Simulation summary

ZrO2 (P42/nmc) / HSE06+D3 / electronic permittivity: 4.77 [expt.: electronic permittivity 4.9 (tetragonal, average over directions)]
orthorhombic Pb3(B3O7)(NO3) (Pnma), r2SCAN-optimized structure / mBJ / calculated band gap: 4.25 eV
layered perovskite SRO214 / r2SCAN0 / spin moment of Ru: 1.08 μB
monoclinic ZrS3 (zirconium trisulphide) (P21/m) / r2SCANh / calculated least direct gap: 2.09 eV [expt.: smallest direct gap 2.57 eV (ZrSe3 type, single crystal, E perpendicular to b, optical absorption)]
body-centered cubic molybdenum / revPBE / isotropic shear modulus: 116 GPa / isotropic Young's modulus: 303 GPa / isotropic Poisson's ratio: 0.301 / elastic constant C11: 453 GPa / elastic constant C12: 154 GPa / elastic constant C13: 154 GPa [expt.: shear modulus 117 GPa (297 K), Young's modulus 343 GPa (bcc), Poisson's ratio 0.307, C11 441 GPa (single crystal, 293 K), C12 173 GPa (bcc)]
NaV2O4 (C2/c) / DFT-PBE / longitudinal speed of sound: 5.86 km/s / transverse speed of sound: 3.20 km/s / Debye temperature: 413 K
hexagonal Pd2Ge (P-62m) / DFT-r2SCAN / formation energy: -0.53 eV per atom
ferroelectric LN / vdW-DF3-opt2 / formation energy: -2.76 eV per atom [expt.: formation enthalpy -2.8299 eV/atom (hexagonal, 298 K)]
Heusler Ni2VSn (Fm-3m) / vdW-DF3-opt2 (remark: in its own antiferromagnetic order) / net magnetic moment: 0.00 μB per atom
orthorhombic YCu2 (Imma) / DFT-PBE / volume: 18.1 Å³ per atom [expt.: volume 18.07 Å³/atom (diffraction)]
millerite (nickel monosulfide) (R3m) / DFT (LDA) / net magnetic moment: 0.00 μB per atom
cubic Laves phase lanthanum dialuminide / LAK / bulk modulus: 72 GPa [expt.: bulk modulus 69 GPa]
dwornikite (NiSO4·H2O) / optB88-vdW / spin moment of Ni: 1.59 μB
cubic CABB / BEEF-vdW / isotropic shear modulus: 7.13 GPa / isotropic Young's modulus: 19.0 GPa / isotropic Poisson's ratio: 0.330 / elastic constant C11: 28.2 GPa / elastic constant C12: 13.7 GPa / elastic constant C13: 13.7 GPa [expt.: Young's modulus 22.6 GPa, C11 44.5 GPa (by inelastic x-ray scattering, on a single crystal), C12 19.4 GPa (single crystal, 293 K, Brillouin light scattering)]
tetragonal PtHg (P4/mmm) / DFT-r2SCAN / lattice constant a: 3.002 Å / lattice constant c: 3.906 Å [expt.: a = 2.971, c = 3.825 Å (diffraction)]
Ni (Fm-3m) / vdW-DF2 / lattice constant a: 3.614 Å [expt.: a = 3.52 Å (cubic, 300 K)]
B1 rubidium iodide, r2SCAN+rVV10 optimized structure / AFQMC / cohesive energy: 2.86 eV per atom [expt.: cohesive energy 2.67 eV per atom (heats of formation)]
monoclinic NbS2Cl2 (C2/m) / r2SCANh / calculated least direct gap: 2.42 eV
Nd2Ti2O7 (P21) / DFT-r2SCAN / formation energy: -3.60 eV per atom
cotunnite-type lead dibromide / PBE+D3 / volume: 30.4 Å³ per atom [expt.: volume 30.32 Å³/atom (diffraction)]
hcp magnesium metal (P63/mmc) / HSE06+D3 (remark: the same as without the splitting, since it has no polar mode) / highest phonon at Γ with LO-TO splitting: 292 cm⁻¹
columbite-(Mn) (manganese(II) niobate) / r2SCAN+rVV10 / cohesive energy: 6.59 eV per atom
tetragonal TmPO4 (thulium orthophosphate) (I41/amd) / r2SCAN+D3 / isotropic shear modulus: 77.2 GPa / isotropic Young's modulus: 201 GPa / isotropic Poisson's ratio: 0.302 / elastic constant C11: 322 GPa / elastic constant C12: 35.1 GPa / elastic constant C13: 109 GPa [expt.: Young's modulus 162 GPa (polycrystal, 98% dense), Poisson's ratio 0.303 (polycrystal, 98% dense)]
tephroite (manganese(II) orthosilicate) / LAK / isotropic shear modulus: 52.5 GPa / isotropic Young's modulus: 139 GPa / isotropic Poisson's ratio: 0.322 / elastic constant C11: 169 GPa / elastic constant C12: 93.0 GPa / elastic constant C13: 86.5 GPa [expt.: shear modulus 54.5 GPa (300 K, isotropic average), Poisson's ratio 0.315 (300 K, isotropic, derived from measured elastic moduli)]